Computed values

## tetragonal GaPO4 (No. 82), constrained to the AlPO4 lattice
SCAN results
calculated min. direct gap: 5.562 eV
experiment: unstrained GaPO4 (P3121): band gap 7.1 eV

## InGaSe2 (R3m)
LDA (VWN) results
remark: doubtful: the gap is so narrow that the bands may be crossed or inverted
calculated min. direct gap: 0.129 eV

## TlSe-type TlInS2 (No. 140), +3% shear, axes [001] and [100]
GW (G0W0 from PBEsol) results
calculated min. direct gap: 1.641 eV
experiment: unstrained TlInS2 (monoclinic layered, C2/c): smallest direct gap 2.28 eV (300 K, optical measurements)

## orthorhombic BaI2
PBE0 results
calculated min. direct gap: 5.176 eV